Computed values

[AM05] MgS₄SeZn₄ (No. 160): computed VBM–CBM gap = 1.76 eV
[DFT-PBE] germanium monosulfide, atomically thin sheet, uniaxial ΔL/L0 = -0.8% along the in-plane direction orthogonal to a shortest lattice vector: E_vac − E_CBM = 3.18 eV
[DFT-r2SCAN] Cr₃LiMn₂O₈ (No. 166): max. atomic spin moment ms = 4.210 Bohr magnetons
[rev-vdW-DF2] S₄Se₄Ti₃Zr (No. 156): crystal density = 4.397 g/cm^3, average nearest-neighbour interatomic distance = 2.514 Å, a = 3.510 Å, lattice constant c = 24.03 Å, ⟨d⟩ from the Ti site to its 6 NNs = 2.485 Å
[PW91] TaNbRu6 (P4/mmm), +1.5% uniaxial strain along [100]: DOS within ~0.2 eV of EF = 1.173 states/eV per atom
[PBE+U] Cr₃HfNa₂O₈ (No. 166): magnetic moment per atom = 0.57 μB per atom
[DFT-PBE] Fe2Co3Ni (P3m1): a = 2.511 Å, lattice constant c = 12.40 Å, crystal density = 8.515 g/cm^3, average nearest-neighbour interatomic distance = 2.497 Å, shortest bond length from Ni to its first coordination sphere = 2.511 Å, longest Ni bond length in the first coordination shell = 2.516 Å
[PET-OMat-S (machine-learned potential)] NiPdSi₄Ti₂ (No. 6), under 1.5 GPa pressure: volume per atom = 14.1 Å^3/atom
[DFT-PBE] WMo7N8 (P2/m): shortest bond length from N to its first coordination sphere = 2.146 Å, longest N bond length in the first coordination shell = 2.223 Å
[DFT-PBE] Ag₅CuSn₂ (No. 25), uniaxial strain ε = -2.4% along [100]: volume per atom = 18.6 Å^3/atom
[DFT-r2SCAN] Li2CdSiSe4 (I-4): softest optical mode frequency at q = 0 (negative if unstable) = 59.12 cm-1
[DFT (LDA)] N₃Nb₂V (No. 187), under 4 GPa pressure: a = 2.847 Å, lattice constant c = 8.266 Å, crystal density = 7.979 g/cm^3, average nearest-neighbour interatomic distance = 2.128 Å
[DFT (LDA)] CuIn₂ (No. 225): ΔEf = -0.06 eV/atom
[PBEsol+U] ferroelectric orthorhombic zirconia: computed VBM–CBM gap = 3.71 eV; vs measured: ZrO2 (phase not stated): band gap = 5.8 eV
[DFT (LDA)] PbSSnTe (No. 160), under 0.5 GPa pressure: volume per atom = 27.0 Å^3/atom
[PET-OMat-S+D3(BJ) (machine-learned potential)] Ag₃AsSe₃ (No. 161), under biaxial strain of +2.25% in the (0001) plane: volume per atom = 22.5 Å^3/atom; vs measured: unstrained Ag3AsSe3 (R3c): volume = 23.06 Å³/atom (diffraction)
[DFT-r2SCAN] FeMnNi₆ (No. 123): DOS within ~0.2 eV of EF = 0.476 states/eV per atom, spin polarization ratio near the Fermi energy = -34.40 %, max. atomic spin moment ms = 3.682 Bohr magnetons
[DFT-r2SCAN] In₄NP₂Sb (No. 160): a = 4.111 Å, lattice constant c = 41.19 Å, crystal density = 5.429 g/cm^3, average nearest-neighbour interatomic distance = 2.443 Å, shortest bond length from P to its first coordination sphere = 2.507 Å, longest P bond length in the first coordination shell = 2.585 Å
[DFT-PBEsol] Ag₃C₃Ga₂In (No. 189): crystal density = 7.173 g/cm^3, average nearest-neighbour interatomic distance = 2.068 Å, a = 6.175 Å, lattice constant c = 4.303 Å, ⟨d⟩ from the Ag site to its 18 NNs = 3.325 Å
[PET-OMat-S (machine-learned potential)] As₂Cu₄S (No. 123): volume per atom = 17.1 Å^3/atom
[B3LYP] CdCl2-type NiCl2 (R-3m), -4.5% biaxial strain in the (0001) plane: computed VBM–CBM gap = 3.64 eV; vs measured: unstrained NiCl2 (R-3m): band gap = 4.7 eV (single crystal, 100 K, photoconductivity)
[DFT-r2SCAN] GeS₄Se₄Sn₂Ti (No. 5), at the lattice parameters of Sn₂SiGeS₄Se₄: computed direct band gap = 1.395 eV
[WC] B₂LuRu₃ (No. 191), under biaxial strain of -3% in the (0001) plane: DOS within ~0.2 eV of EF = 0.600 states/eV per atom
[DFT-PBE] AuCu3Sn4 (P2/m): volume per atom = 20.5 Å^3/atom
[MACE-MPA-0 (machine-learned potential)] Pb2YInSe5 (Cmc21): VRH shear modulus G = 12.65 GPa, Young's modulus E in the Hill approximation = 30.36 GPa, Poisson's ratio νH in the Hill approximation = 0.200, aggregate compressional wave velocity VP = 2.318 km/s, transverse sound velocity vt of the polycrystalline aggregate = 1.420 km/s, θD from the mean sound velocity = 150.6 K
[SevenNet-0 (machine-learned potential)] AlGa (No. 166): volume per atom = 17.4 Å^3/atom
[DFT-PBEsol] Ge2CO6 (C2), +3% shear strain between [010] and [100]: computed direct band gap = 3.762 eV
[DFT (LDA)] B₅N₆Sb (No. 8): conduction-band effective mass = 1.06 m₀
[SevenNet-l3i5 (machine-learned potential)] NaLiTa2O6 (R3): softest optical mode frequency at q = 0 (negative if unstable) = 101.5 cm-1
[DFT-PBEsol] θ-CuGa₂: C13 = 73.12 GPa, C33 = 119.0 GPa, C44 = 36.15 GPa, Poisson's ratio νH in the Hill approximation = 0.332, aggregate compressional wave velocity VP = 4.218 km/s, transverse sound velocity vt of the polycrystalline aggregate = 2.114 km/s
[DFT-PBE] HgSTeZn (No. 25), under biaxial strain of +1.6% in the (001) plane (remark: without LO-TO splitting): maximum zone-center phonon frequency (no LO-TO splitting) = 218 cm-1
[DFT (LDA)] SbScSeTe₂, atomically thin sheet, biaxial in-plane strain ε = +1%: softest optical mode frequency at q = 0 (negative if unstable) = 54.40 cm-1